Computed values

formula, symmetry, system, functional, remark, result, experiment
TaTiRu2, P4/mmm, +3% shear strain between [110] and [001], PBEsol, -, average Fermi velocity 3.398 10⁵ m/s; energy relative to the unstrained structure 3.917 meV atom⁻¹; τ 2.869 GPa, -
hcp metallic rhodium, P63/mmc, +0.5% uniaxial strain parallel to [0001], r²SCAN, doubtful, average Fermi velocity 3.937 10⁵ m/s, -
L12 LuGa3, -, -, LDA, doubtful, average Fermi velocity 7.785 10⁵ m/s, -
Ag3Sb, P-6m2, -, vdW-DF2, doubtful, average Fermi velocity 8.958 10⁵ m/s, -
InSb (indium monoantimonide), P4/mmm, fixed BiSb cell, PBE, doubtful, average Fermi velocity 9.611 10⁵ m/s, -
CoPt2Fe, Pmmm, -, LDA, -, average Fermi velocity 2.834 10⁵ m/s; DOS spin polarization near EF -62.20 %; maximum local spin moment 2.987 μ_B, -
omega-titanium, -, under an applied pressure of 4 GPa, rev-vdW-DF2, -, average Fermi velocity 2.386 10⁵ m/s, -
γ-CuTi-type TiAg, -, biaxially strained by +0.75% in the (001) plane, PBE, doubtful, average Fermi velocity 2.694 10⁵ m/s, -
Ag (metallic silver), -, -, PBE, -, average Fermi velocity 14.03 10⁵ m/s; arithmetic mean of the Voigt and Reuss shear moduli 28.93 GPa; polycrystalline Young's modulus (Hill) 78.64 GPa; single-crystal elastic constant C11 113.9 GPa; single-crystal elastic constant C12 82.72 GPa; single-crystal elastic constant C44 43.75 GPa, "shear modulus 28 GPa (single crystal), Young's modulus 75.8 GPa (fcc), C11 119 GPa (single crystal), C12 93 GPa (cubic, single crystal, 298 K, adiabatic), C44 45.4 GPa (fcc, single crystal, 298 K, adiabatic)"
hcp nickel, -, -, PBEsol, doubtful, average Fermi velocity 2.210 10⁵ m/s, -
MnTe (manganese monotelluride), P63/mmc, biaxially strained by +2.4% in the (0001) plane, TPSS, -, average Fermi velocity 3.046 10⁵ m/s; maximum local spin moment 3.919 μ_B, "MnTe (P63/mmc): ordered moment 4.62 μB (for Mn, at 2 K, by neutron diffraction, on a single crystal)"
Pd3Ge, Pm-3m, -, PBE, -, average Fermi velocity 2.503 10⁵ m/s; arithmetic mean of the Voigt and Reuss shear moduli 52.29 GPa; polycrystalline Young's modulus (Hill) 141.4 GPa; single-crystal elastic constant C11 207.8 GPa; single-crystal elastic constant C12 135.8 GPa; single-crystal elastic constant C44 67.12 GPa, -
L12 Ni3Pd, -, -, PBE, doubtful, average Fermi velocity 2.340 10⁵ m/s, -
Ni3Si, Pm-3m, -, LAK, -, average Fermi velocity 1.690 10⁵ m/s, -
L12 Ni3Ge, Pm-3m, -, LDA, -, average Fermi velocity 1.662 10⁵ m/s; arithmetic mean of the Voigt and Reuss shear moduli 105.7 GPa; polycrystalline Young's modulus (Hill) 277.2 GPa; single-crystal elastic constant C11 353.6 GPa; single-crystal elastic constant C12 189.6 GPa; single-crystal elastic constant C44 125.4 GPa, "C11 263 GPa (L12), C12 143 GPa (single crystal), C44 103 GPa (single crystal)"
TbN, Fm-3m, -, PBEsol, -, average Fermi velocity 0.674 10⁵ m/s; maximum local spin moment 6.020 μ_B, "ordered moment 7 μB (powder, for Tb, neutron diffraction)"
YGa3, Pm-3m, -, LDA, doubtful, average Fermi velocity 7.993 10⁵ m/s, -
ordered Si0.5Sn0.5, Pm-3m, -, PBE, -, average Fermi velocity 13.69 10⁵ m/s, -
LiCo2Sn, Fm-3m, -, PBEsol, -, average Fermi velocity 3.124 10⁵ m/s; arithmetic mean of the Voigt and Reuss shear moduli 72.48 GPa; polycrystalline Young's modulus (Hill) 185.9 GPa; single-crystal elastic constant C11 202.7 GPa; single-crystal elastic constant C12 112.5 GPa; single-crystal elastic constant C44 99.65 GPa, -
ZnSiAs2 (zinc silicon diarsenide), P4/mmm, -, PBE+SOC, doubtful, average Fermi velocity 9.734 10⁵ m/s, -
V3Ga (vanadium-gallium), Cmmm, -, PBE, -, average Fermi velocity 2.724 10⁵ m/s; relative energy E_rel (reference: P63/mmc structure) 10.24 meV atom⁻¹, -
LiNiO2, C2/m, "+4.5% biaxial strain in the (100) plane, other dimensions held", PBEsol, -, average Fermi velocity 1.539 10⁵ m/s; DOS spin polarization near EF 99.07 %; maximum local spin moment 0.728 μ_B; energy relative to the unstrained structure 30.24 meV atom⁻¹; average in-plane stress (σxx + σyy)/2 (tensile > 0) 11.69 GPa, -
RuSi (ruthenium monosilicide), Fm-3m, -, r²SCAN, -, average Fermi velocity 3.408 10⁵ m/s; relative energy E_rel (reference: P213 structure) 713.0 meV atom⁻¹, -
CaCuOSe, Pmmm, on the lattice of CaCuOS, PBE, -, average Fermi velocity 5.956 10⁵ m/s, -